DFT results

formula	symmetry	case	functional	remark	result	expt.
O4TiV	I-4m2, no. 119	+1.5% biaxial strain in the (001) plane	MACE-MPA-0 (machine-learned potential)	-	V/N 12 Å^3/atom	-
ScSnSe2I	I-4m2	+3% uniaxial strain along [001]	DFT (LDA)	-	V/N 32 Å^3/atom	-
AuCuNi4Sn2	R-3m, no. 166	-	DFT-PBE	-	ΔHf -0.1 eV per atom	-
La2FeAlO6	P4/mmm	at 10 GPa	DFT-PBEsol	doubtful	net magnetic moment μ 0.2 μ_B/atom	-
PtS4Sn	P2/m, no. 10	+2% biaxial strain in the (100) plane	HSE06@PBE	-	theoretical lowest direct bandgap 1.383 eV	-
klockmannite CuSe	P63/mmc	+1% uniaxial strain along [0001]	DFT-PBEsol	-	mean transverse normal strain -0.132 %	-
Ca2Ge3Ni	Pnnm, no. 58	-	DFT-PBE	-	net magnetic moment μ 0.0 μ_B/atom	-
CoF2	P42/mnm, no. 136	-2.4% biaxial strain in the (001) plane	PBE+U	-	theoretical electronic band gap 3.8 eV	-
LaLuO3	P3m1	-	SevenNet-l3i5+D3(BJ) (machine-learned potential)	doubtful: the cell is unstable against strain in DFT	single-crystal elastic constant C11 201.6 GPa; single-crystal elastic constant C12 150.4 GPa; single-crystal elastic constant C13 84.68 GPa; single-crystal elastic constant C33 150.2 GPa; single-crystal elastic constant C44 64.18 GPa	-
wurtzite AlSb	P63mc	at 0.5 GPa	PET-OMat-S (machine-learned potential)	-	V/N 30 Å^3/atom	AlSb (F-43m) at ambient pressure: volume 28.86 Å³/atom (diffraction)
SnSi3O8	C2	at 6 GPa	PBE0@PBE	-	theoretical electronic band gap 6.0 eV	-
As3Eu2Pt6	I41/amd, no. 141	-	PBE+U	-	V/N 20 Å^3/atom	-
As2CdZn2	P-42m, no. 111	-	SevenNet-0 (machine-learned potential)	without LO-TO splitting	highest-frequency Γ mode without LO–TO splitting 171 cm⁻¹	-
Al2GeO7Si	Cm, no. 8	-	GLLB-SC	-	theoretical lowest direct bandgap 6.622 eV	-
ordered Cd0.5Zn0.5Te	P3m1, no. 156	-0.75% uniaxial strain along [11-20]	PBE0@PBE	-	theoretical lowest direct bandgap 2.253 eV	-
PHF2	P212121	+2% biaxial strain in the (001) plane, other dimensions held	PET-MAD-S 1.6+D3(BJ) (machine-learned potential)	-	elastic strain energy 0.824 meV/atom; average of the two in-plane principal stresses (tension taken as positive) 0.456 GPa	-